DFT results

TiIrBr$_{6}$ [C2/c]
functional: LDA
highest spin moment of any atom: 0.729 μB

VCoSi [F-43m], neutral Si-on-V antisite, 24-atom cell
functional: r2SCAN
net μ$_{spin}$ per cell: 0.982 μB
highest spin moment of any atom: 0.100 μB

Ge3N4 [I-43d]
functional: PET-OMat-S (machine-learned potential)
enthalpy of formation: 0.0 eV atom⁻¹
experimental value: Ge3N4 (phase not stated): formation enthalpy = -15.1 kcal/mol (298 K)

alpha-WB(110) surface, 4.4 Å thick film
functional: PET-OMAD-S (machine-learned potential)
surface energy: 2.7 J/m^2

MgTa$_{2}$O$_{6}$(110) surface [Pmn2$_{1}$], 8.9 Å thick film
functional: HSE06@PBE
ionisation energy: 9.5 eV

Zr$_{3}$CN$_{2}$ [P$\bar{3}$m1], neutral N$_{\mathrm{i}}$, 24-atom supercell, referenced to the pure elements
functional: PET-OMAD-S (machine-learned potential)
formation energy: 2.5 eV

ZnZrO3 [R3c], (11-20) surface, 7.9 Å film
functional: PBEsol
mean nearest-neighbour distance: 1.968 Å
separation of the film's two opposite outermost atomic planes: 7.360 Å
minimum interatomic distance: 1.854 Å

ordered Sr$_{0.5}$Ca$_{0.5}$MgO$_{4}$ [P$\bar{1}$]
functional: r2SCAN
formation energy referenced to the P21/c phases of CaMgO$_{4}$ and SrMgO$_{4}$: 2.217 meV/atom

ordered Sn$_{0.375}$Ge$_{0.375}$Si$_{0.25}$ [Fmm2]
functional: PET-OMat-S (machine-learned potential)
K$_{0}$: 51 GPa

WMo$_{2}$VS$_{3}$O$_{5}$ [Cm]
functional: r2SCAN
remark: doubtful
D(E) averaged from about 0.4 eV below to about 0.4 eV above E$_{F}$: 0.177 states/eV per atom

HfCoNiSi$_{2}$(100) surface [I$\bar{4}$m2], 3.7 Å thick film
functional: PBE
surface energy: 2.1 J/m^2

Al$_{3}$PAs$_{2}$ [P3m1], Sn$_{\mathrm{Al}}$ (next to 3 As and 1 P), 8.33% Sn-doped
functional: B3LYP
calculated widest band gap in the vicinity of the Fermi level: 1.702 eV
calculated ε(lowest unoccupied) − ε(highest occupied): 0.000 eV

ScZn$_{3}$ [P6$_{3}$/mmc]
functional: PBE
D(E) averaged from about 0.2 eV below to about 0.2 eV above E$_{F}$: 0.510 states/eV per atom

ordered InGa$_{0.5}$Al$_{0.5}$O$_{3}$ [P$\bar{6}$m2], neutral Li$_{\mathrm{i}}$, 30-atom supercell, referenced to the pure elements
functional: PET-OMAD-S (machine-learned potential)
formation energy: -0.1 eV

SrCu$_{2}$O$_{3}$(100) surface [Cmmm], 3.9 Å thick film
functional: PBEsol
ionisation energy: 4.5 eV

CoNiGeSi(010) surface [P2$_{1}$/m], 8.1 Å thick film
functional: PBEsol
work function: 4.7 eV

CrO$_{3}$ [Ama2]
functional: PBE+D3(BJ)
average volume per atom: 15 A^3/atom
experimental value: volume = 14.71 Å³/atom (diffraction)

tetragonal AgI [P4/nmm], two-dimensional crystal, 2 monolayers
functional: PBE+D4
E$_{vac}$ − E$_{CBM}$: 3.8 eV

MoSeTe [P-6m2], neutral Se-on-Mo antisite (next to 6 Se), 24-atom cell, from the pure elements
functional: rev-vdW-DF2
remark: doubtful: it includes the strain energy of another functional's geometry
formation energy: 4.5 eV

Hf$_{2}$CSi(100) surface [Pmn2$_{1}$], 6.4 Å thick film
functional: PBE
D(E) averaged from about 0.2 eV below to about 0.2 eV above E$_{F}$: 0.375 states/eV per atom

ordered Hf$_{0.5}$Zr$_{0.5}$N(100) surface [Pmmn], 9.4 Å thick film
functional: PBEsol
work function: 3.9 eV

SiGe$_{5}$C$_{6}$ [P31m]
functional: PBEsol
remark: doubtful
ε(0): 11

α-quartz GeO$_{2}$
functional: r2SCAN
average volume per atom: 14 A^3/atom
experimental value: volume = 13.53 Å³/atom (diffraction)

ReFe$_{3}$(0001) surface [P6$_{3}$/mmc], 8.0 Å thick film
functional: PBEsol
remark: doubtful
work function: 5.3 eV

TiMoSi$_{2}$, (100) thin film, film thickness ~8 Å, plane indexed on the ordered lattice, Zr replacing the outermost Ti atoms
functional: r2SCAN
D(E) averaged from about 0.2 eV below to about 0.2 eV above E$_{F}$: 0.576 states/eV per atom

Ru2Cu3Al5 [C2/m]
functional: PBE
D(E) averaged from about 0.4 eV below to about 0.4 eV above E$_{F}$: 0.336 states/eV per atom

Si [Ia$\bar{3}$]
functional: MACE-MPA-0 (machine-learned potential)
average volume per atom: 18 A^3/atom
experimental value: volume = 18.26 Å³/atom (diffraction)

SnSi$_{4}$C [P3m1], neutral Sn$_{\mathrm{Si}}$ (next to 1 Si and 3 Sn), -1.6% biaxial epitaxial strain on (0001) (ordered-phase indexing), 24-atom simulation cell
functional: PBEsol
average outward displacement of the defect's nearest neighbors: 0.195 Å
largest atomic shift in the host crystal: 0.339 Å

cubic TaC(001) surface, 9.0 Å thick film
functional: PBE
calculated band-gap energy: 0.0 eV

Pb, (0001) thin film, thickness ≈ 15 Å, Sn substituted for the outermost Pb
functional: LDA
D(E) averaged from about 0.2 eV below to about 0.2 eV above E$_{F}$: 0.649 states/eV per atom

ordered Hf$_{0.2}$Ti$_{0.8}$N(001) surface [Immm], 7.6 Å thick film
functional: r²SCAN+rVV10
D(E) averaged from about 0.2 eV below to about 0.2 eV above E$_{F}$: 0.494 states/eV per atom

AgAsO$_{2}$ [C2]
functional: HSE06@PBE
calculated band-gap energy: 3.6 eV